## HfCo2NiSi5 [P3m1], +1.6% uniaxial strain along [0001]
r2SCAN results
electronic density of states near the Fermi level (within about 0.2 eV): 0.347 states/eV per atom
total energy per atom referenced to zero strain: 1.945 meV per atom
longitudinal stress in uniaxial tension (+) or compression (−): 2.975 GPa

## trigonal BaSrHg2Sb2 [P-3m1], under an applied pressure of 4 GPa
HSE06 results
electronic density of states near the Fermi level (within about 0.2 eV): 0.256 states/eV per atom

## NaC [Fm-3m]
PBEsol results
electronic density of states near the Fermi level (within about 0.2 eV): 1.077 states/eV per atom
average v_F: 3.528 10⁵ m/s
energy relative to the I41/acd phase: 2341 meV per atom

## orthorhombic BaPdBi2 [Cmcm]
HSE06 results
electronic density of states near the Fermi level (within about 0.2 eV): 0.304 states/eV per atom

## rhombohedral Au6In [R-3]
r2SCAN results
electronic density of states near the Fermi level (within about 0.2 eV): 0.302 states/eV per atom

## monoclinic As2Se5 [C2/m]
BEEF-vdW results
electronic density of states near the Fermi level (within about 0.2 eV): 0.058 states/eV per atom

## tetragonal RuCu3Ga5 [I-4m2], under an applied pressure of 20 GPa
rMS-RPBEl results
remark: doubtful
electronic density of states near the Fermi level (within about 0.2 eV): 0.381 states/eV per atom

## MnGe [P213]
rMS-RPBEl results
electronic density of states near the Fermi level (within about 0.2 eV): 0.341 states/eV per atom
spin polarization near E_F: -47.44 %
largest atomic spin magnetic moment: 2.258 μ_B
lab value: ordered moment = 1.83 μB (B20 cubic, for Mn, 10 K, neutron powder diffraction)